Computed values

1. CdZn3Te4 in P-4m2, -0.8% biaxial strain in the (001) plane: HSE06 computed E_gap 2.00 eV
2. Co4Ti3Al in Im-3m: PET-OMat-S (machine-learned potential) volume per atom 12.9 Å³ per atom
3. ordered Pd4Te0.5S0.5 in P-4: HSE12 N(E) within ~0.4 eV of E_F 0.316 states/eV per atom, Pd4S–Pd4Te mixing energy (P-421c endmembers as reference) 6.080 meV per atom
4. InGa2AlAs4 in Pmm2, +2.4% biaxial strain in the (100) plane: LDA E(ε) − E(0) 12.06 meV per atom, mean in-plane normal stress in the tension-positive convention 3.326 GPa
5. Sc3RuCu2 in P4/mmm: PBEsol N(E) within ~0.2 eV of E_F 0.643 states/eV per atom, shear modulus (VRH average) 51.89 GPa, modulus of elasticity (Hill average) 134.9 GPa, elastic constant C11 193.2 GPa, elastic constant C12 74.37 GPa, elastic constant C13 80.37 GPa
6. SrC2-II in C2/c: r2SCAN computed lowest direct bandgap 2.848 eV
7. Ti4AsSiN2 in P-6m2: PBEsol N(E) within ~0.2 eV of E_F 0.460 states/eV per atom, shear modulus (VRH average) 105.3 GPa, modulus of elasticity (Hill average) 266.7 GPa, elastic constant C11 277.6 GPa, elastic constant C12 127.3 GPa, elastic constant C13 143.0 GPa
8. VPd in Pmma, +0.75% uniaxial strain along [100]: MEAM (force field) lowest zone-center optical phonon frequency (negative if imaginary) 110.9 cm⁻¹
9. WMo2S5Te in P3m1, +0.5% biaxial strain in the (0001) plane: GFN1-xTB (tight binding) (remark: doubtful: it relaxed to a cell whose proportions differ from the given one's by over 8%) E(ε) − E(0) 0.541 meV per atom, mean in-plane normal stress in the tension-positive convention 0.985 GPa
10. ordered Ge0.5Si0.5C in P-4m2, -1.2% biaxial strain in the (001) plane: r2SCAN lowest zone-center optical phonon frequency (negative if imaginary) 290.1 cm⁻¹, lattice thermal conductivity (κ_xx + κ_yy + κ_zz)/3 at 300 K 247.2 W/(m K), κ_L perpendicular to c at 300 K 266.2 W/(m K), lattice contribution to the c-axis thermal conductivity at 300 K 208.9 W/(m K), average lattice thermal conductivity of the isotopically pure crystal at 300 K 386.4 W/(m K)
11. MgTe2 in Pnnm: PET-OMAD-S (machine-learned potential) volume per atom 29.5 Å³ per atom; vs experiment: MgTe2 (Pa-3): volume 28.89 Å³/atom (diffraction)
12. CaAg4P2 in Cmmm, -0.8% biaxial strain in the (001) plane: r2SCAN (remark: without LO-TO splitting) ω_max(Γ) 402 cm⁻¹
13. TaIrGe in F-43m, +1% biaxial strain in the (110) plane: SCAN+rVV10 E(ε) − E(0) 4.079 meV per atom, mean in-plane normal stress in the tension-positive convention 3.754 GPa
14. MgNiPd2 in P4/mmm: r2SCAN (remark: without LO-TO splitting) ω_max(Γ) 302 cm⁻¹
15. Ta3C2Si in P6_3/mmc: vdW-DF2 volume per atom 13.7 Å³ per atom
16. barium indate in P4/mmm: r2SCAN conduction-band effective mass 0.22 m₀